Calculated properties

Experimentally, CuNbO3 (C2/m) has a volume of 13.54 Å³/atom (diffraction).
Task: estimate the r2SCAN meta-GGA result for CuNbO3 (space group C2/m).
Answer: volume 13.8 Å³ per atom

Task: estimate the PET-OMat-S (machine-learned potential) result for calcium thioaluminate (CaAl2S4) (space group I422).
Answer: volume 22.3 Å³ per atom

Task: estimate the HISS result for Ba2CaScSb2 (space group P-4m2).
Answer: volume 35.2 Å³ per atom

Task: estimate the vdW-DF-cx result for CaMgIn2 (space group Fm-3m).
Answer: volume 25.4 Å³ per atom